Simulation summary

Sr2ZrSnO6 (Fm-3m, cubic); PBE; volume 14.2 Å³/atom
zinc-blende aluminum arsenide (F-43m, cubic); PET-OMat-S+D3(BJ) (machine-learned potential); volume 22.8 Å³/atom; vs measured: volume = 22.67 Å³/atom (diffraction)
L10 NiCu (P4/mmm, tetragonal), +0.5% [110] uniaxial strain; PBEsol; volume 10.8 Å³/atom
Ge3SSeTe (P3m1); PBEsol; volume 22.3 Å³/atom